LiAuI$_{4}$ in P2$_{1}$/c was studied in r2SCAN+rVV10, where its formation energy equals -0.50 eV per atom. Within a learned potential, on a structure that the potential relaxed and DFT didn't, LaBi$_{3}$S$_{6}$ in P2$_{1}$/c is found to have a volume by a learned potential, on a structure that it relaxed and DFT didn't of 24.70 Å³ per atom, a formation energy by a learned potential, on a structure that it relaxed and DFT didn't of -0.853 eV per atom and an energy above rivals by a learned potential, on a structure that it relaxed and DFT didn't of 11 meV per atom. Li$_{8}$CeO$_{6}$ in R$\bar{3}$ was studied in HSE06, where its computed least direct gap equals 4.59 eV. Within r2SCAN, NaScF$_{4}$ in I4/mcm is found to have a volume of 11.6 Å³ per atom. Measurements on NaScF4 (P31) find a volume of 12.50 Å³/atom (293 K, diffraction). Within r2SCAN, ZrTaCN in P4/mmm is found to have a formation energy of -1.11 eV per atom. BaPdAl in P2$_{1}$3 was studied in r2SCAN, where its volume equals 27.8 Å³ per atom. Within HSE06+D3, Zn2SeIBr in C222 is found to have a computed least direct gap of 3.33 eV, a density of 4.95 g/cm³ and an energy above competing phases of 8 meV/atom. Within HSE06, CaSnF$_{5}$ in P$\bar{1}$ is found to have a computed least direct gap of 5.11 eV.